DFT results

## ordered Hf0.5Zr0.375Ti0.125S2 in P-3m1
rev-vdW-DF2 results
orientationally averaged effective hole mass (harmonic average): 0.600 m_0

## HfGe2N4 in Fd-3m
DFT (PBE) results
atomic volume: 11.4 Å^3/atom

## ordered ZnS0.75Se0.25 in Cm, (010) surface plane, d_slab = 9.8 Å
HSE06@PBE results
VBM depth below vacuum: 6.73 eV

## TiCu, (001) surface slab, ~12 Å thick, outermost Ti replaced by W
PW91 results
D(E) averaged from about 0.2 eV below to about 0.2 eV above E_F: 0.915 states/eV per atom

## α-GeSe in Pnma, free-standing 2D crystal, 1L
rev-vdW-DF2 results
VBM depth below vacuum: 4.68 eV
experiment: GeSe (orthorhombic (GeS-type, Pnma)): ionisation energy 5.47 eV (photoemission)

## ε-TaN in P-62m
r²SCAN+SOC results
D(E) averaged from about 0.2 eV below to about 0.2 eV above E_F: 0.087 states/eV per atom

## BiSeI in Pnma, (010) surface plane, d_slab = 4.2 Å
DFT (PBE) results
γ_surf: 0.15 J/m2

## Sn2ZnO3 in C2/m, (100) surface plane, d_slab = 13.3 Å
r2SCAN meta-GGA results
VBM depth below vacuum: 4.77 eV

## TiSnS4 in Imma, (110) surface plane, d_slab = 10.0 Å
HSE03 results
VBM depth below vacuum: 6.64 eV

## TaCoMo in P3m1
DFT (PBEsol) results
D(E) averaged from about 0.4 eV below to about 0.4 eV above E_F: 1.080 states/eV per atom
near-E_F spin polarization: -6.84 %
maximum atom-resolved spin moment: 1.674 Bohr magnetons

## rhombohedral BaTiO3 in R3m, La substituting for Ba, under -1% of biaxial strain in the (0001) plane, 1 in 7
SevenNet-l3i5 (machine-learned potential) results
substitutional energy: -1.35 eV

## In2AlP2Sb in P-3m1
DFT (PBEsol) results
remark: without LO-TO splitting
highest optical phonon frequency at Γ: 275 cm^-1

## AlB2-type HfB2 in P6/mmm, (11-20) surface plane, d_slab = 7.8 Å
DFT (PBEsol) results
D(E) averaged from about 0.2 eV below to about 0.2 eV above E_F: 0.442 states/eV per atom

## Sc3BSn in Pm-3m
HSE03 results
calculated band-gap energy: 0.00 eV

## rhombohedral Bi2Se3 in R-3m, sheet, 2 layers
r2SCAN meta-GGA results
electron affinity χ: 5.01 eV

## Li4PH in C2/c, neutral missing lithium atom (V_Li), calculated in a cell of 24 atoms
DFT (PBEsol) results
remark: doubtful
net μ_spin per cell: 0.500 Bohr magnetons
maximum atom-resolved spin moment: 0.081 Bohr magnetons